Q: What does r2SCAN give for Mg2Ni9O13 (space group Cm)?
A: The average volume per atom is 9.1 Å3/atom.

Q: What does r2SCAN give for InRhO3 (space group Pnma)?
A: The average volume per atom is 11.0 Å3/atom.

In the lab, RbClO4 (Pnma) shows a volume of 16.82 Å³/atom (diffraction).
Task: estimate the r2SCAN+rVV10 result for RbClO4 (space group P6_3mc).
Answer: average volume per atom 19.0 Å3/atom

Task: estimate the r2SCAN result for Au5Al12Si (space group C2/m).
Answer: average volume per atom 18.0 Å3/atom